Calculated properties

Task: estimate the PBE+D3(BJ) result for AlB7N8 in Cmm2 (-1.5% uniaxial strain along [100]).
Answer: lattice constant a 5.109 Å, lattice constant b 12.94 Å, lattice constant c 4.499 Å, density 2.397 g/cm³, mean distance to the nearest neighbour 1.463 Å and shortest distance from Al to its first shell of neighbours 1.679 Å

Q: What does PBE+U give for SrCrNiO4 in Pmmn?
A: The lattice constant a is 5.981 Å, the lattice constant b is 11.59 Å and the lattice constant c is 5.178 Å.

Q: What does PBE+U give for Li2NiO8Ti3 in R3?
A: The lattice constant a is 5.969 Å and the lattice constant c is 14.71 Å.

Task: estimate the LDA result for Fe2Mn in P-3m1 (-1.5% biaxial strain in the (0001) plane).
Answer: lattice constant a 2.365 Å, lattice constant c 5.923 Å, density 9.646 g/cm³, mean distance to the nearest neighbour 2.365 Å, shortest distance from Mn to its first shell of neighbours 2.365 Å and longest distance from Mn to its first shell of neighbours 2.399 Å

Q: What does r2SCAN give for Zn2SnO4 (zinc orthostannate) in Pbam?
A: The lattice constant a is 5.198 Å, the lattice constant b is 9.592 Å, the lattice constant c is 3.259 Å, the density is 6.407 g/cm³, the mean distance to the nearest neighbour is 1.957 Å and the shortest distance from O to its first shell of neighbours is 1.933 Å.
In the lab, Zn2SnO4 (spinel, Fd-3m) shows a density of 6.393 g/cm³ (X-ray density).

Task: estimate the PBEsol result for an ultrathin sheet of CrTe2 (chromium ditelluride).
Answer: lattice constant a 3.678 Å, lattice constant b 5.907 Å, mean distance to the nearest neighbour 2.658 Å and height between the outermost atoms 3.430 Å

Task: estimate the LDA result for Ba2Fe3LaO9 in P-3m1.
Answer: lattice constant a 5.425 Å, lattice constant c 6.612 Å, density 7.144 g/cm³, mean distance to the nearest neighbour 2.067 Å, shortest distance from O to its first shell of neighbours 1.908 Å and longest distance from O to its first shell of neighbours 1.925 Å

Task: estimate the PBE result for β-NOTa (-1.5% biaxial strain in the (001) plane).
Answer: lattice constant a 4.933 Å, lattice constant b 4.990 Å, lattice constant c 5.276 Å, density 10.92 g/cm³, mean distance to the nearest neighbour 2.014 Å and shortest distance from O to its first shell of neighbours 1.997 Å
As measured, NOTa (P21/c) has a = 4.968, b = 5.037, c = 5.185 Å (powder, on the paper's own axes).

Q: What does PBE give for TiCu in R-3m?
A: The lattice constant a is 2.712 Å, the lattice constant c is 13.71 Å, the density is 6.352 g/cm³ and the mean distance to the nearest neighbour is 2.712 Å.
In experiments on TiCu (amorphous), the density is 6.25 g/cm³.

Q: What does LDA give for Bi2CoGeO6 in R3 (-2.25% biaxial strain in the (0001) plane)?
A: The lattice constant a is 5.369 Å, the lattice constant c is 13.60 Å, the density is 9.474 g/cm³, the mean distance to the nearest neighbour is 1.986 Å, the shortest distance from Ge to its first shell of neighbours is 1.858 Å and the longest distance from Ge to its first shell of neighbours is 1.932 Å.

Q: What does r2SCAN give for HfNbO4 in R-3m (+1.2% uniaxial strain along [0001])?
A: The lattice constant a is 3.510 Å, the lattice constant c is 17.69 Å, the density is 8.849 g/cm³, the mean distance to the nearest neighbour is 2.160 Å, the shortest distance from Hf to its first shell of neighbours is 2.163 Å and the longest distance from Hf to its first shell of neighbours is 2.212 Å.

Task: estimate the PBEsol result for ordered Zr0.5Ti0.5N in C2/m.
Answer: lattice constant a 16.17 Å, lattice constant b 3.111 Å, lattice constant c 5.394 Å, density 6.508 g/cm³, mean distance to the nearest neighbour 2.166 Å and β of the conventional cell 109.4 °

Task: estimate the PBEsol result for NbSe8Si3 in Pm-3m (at 4.5 GPa).
Answer: lattice constant a 6.151 Å, density 5.773 g/cm³, mean distance to the nearest neighbour 2.650 Å and mean distance from the Si site to its 8 nearest neighbours 2.670 Å

Q: What does PBE give for perovskite lanthanum indate (+1% biaxial strain in the (001) plane)?
A: The lattice constant a is 6.071 Å, the lattice constant b is 8.430 Å, the lattice constant c is 5.714 Å, the density is 6.853 g/cm³, the mean distance to the nearest neighbour is 2.235 Å and the shortest distance from In to its first shell of neighbours is 2.188 Å.
Experiment gives LaInO3 (Pnma) a = 5.94, b = 8.216, c = 5.723 Å (295 K, diffraction, on the paper's own axes).

Q: What does PBEsol give for MgZnHg6SeSTe6 in R3m (+0.75% biaxial strain in the (0001) plane)?
A: The lattice constant a is 8.987 Å, the lattice constant c is 21.80 Å, the density is 7.090 g/cm³, the mean distance to the nearest neighbour is 2.644 Å, the shortest distance from S to its first shell of neighbours is 2.358 Å and the longest distance from S to its first shell of neighbours is 2.653 Å.

Task: estimate the PBE result for TaNbAsP in Imm2 (+1% biaxial strain in the (100) plane).
Answer: lattice constant a 3.347 Å, lattice constant b 3.467 Å, lattice constant c 11.70 Å, density 9.289 g/cm³, mean distance to the nearest neighbour 2.569 Å and shortest distance from Ta to its first shell of neighbours 2.578 Å

Task: estimate the PBEsol result for ordered Sn0.4Si0.6 in Imm2 (+1% biaxial strain in the (100) plane).
Answer: lattice constant a 4.095 Å, lattice constant b 20.98 Å, lattice constant c 5.959 Å, density 4.173 g/cm³, mean distance to the nearest neighbour 2.466 Å and shortest distance from Si to its first shell of neighbours 2.360 Å

Q: What does PBE+U give for Co2O6Te in P42/mnm?
A: The lattice constant a is 4.569 Å and the lattice constant c is 9.220 Å.

Q: What does PBE+D3(BJ) give for In3GaSe4 in P3m1 (-0.75% uniaxial strain along [1-100])?
A: The lattice constant a is 3.942 Å, the lattice constant c is 16.63 Å, the density is 5.393 g/cm³, the mean distance to the nearest neighbour is 2.611 Å, the shortest distance from Ga to its first shell of neighbours is 2.530 Å and the longest distance from Ga to its first shell of neighbours is 2.626 Å.

Q: What does r²SCAN+rVV10 give for Ge2SbInTe5 in P3m1 (+1.2% biaxial strain in the (0001) plane)?
A: The lattice constant a is 4.289 Å, the lattice constant c is 33.60 Å, the density is 6.327 g/cm³, the mean distance to the nearest neighbour is 2.925 Å, the shortest distance from Sb to its first shell of neighbours is 2.980 Å and the longest distance from Sb to its first shell of neighbours is 3.231 Å.
When unstrained Ge2SbInTe5 (trigonal, P-3m1) is measured, the density is 6.4356 g/cm³ (X-ray density from lattice parameters).

Q: What does PBEsol give for AlGaInSb3 in Imm2?
A: The lattice constant a is 4.434 Å, the lattice constant b is 4.442 Å, the lattice constant c is 18.70 Å, the density is 5.202 g/cm³, the mean distance to the nearest neighbour is 2.690 Å and the shortest distance from Al to its first shell of neighbours is 2.672 Å.

Q: What does PBEsol give for Ba3O9SnTi2 in Cmmm (-0.75% biaxial strain in the (010) plane)?
A: The lattice constant a is 5.650 Å, the lattice constant b is 17.16 Å, the lattice constant c is 4.008 Å, the density is 6.587 g/cm³, the mean distance to the nearest neighbour is 2.143 Å and the shortest distance from Ba to its first shell of neighbours is 2.775 Å.

Q: What does PBEsol give for CoTi2 in Fm-3m?
A: The lattice constant a is 5.713 Å, the density is 5.510 g/cm³ and the mean distance to the nearest neighbour is 2.474 Å.

Task: estimate the PBE+D3(BJ) result for ordered InSe0.75S0.25 in Cm (-3% biaxial strain in the (100) plane).
Answer: lattice constant a 17.03 Å, lattice constant b 3.879 Å, lattice constant c 6.715 Å, density 5.500 g/cm³, mean distance to the nearest neighbour 2.589 Å and shortest distance from Se to its first shell of neighbours 2.624 Å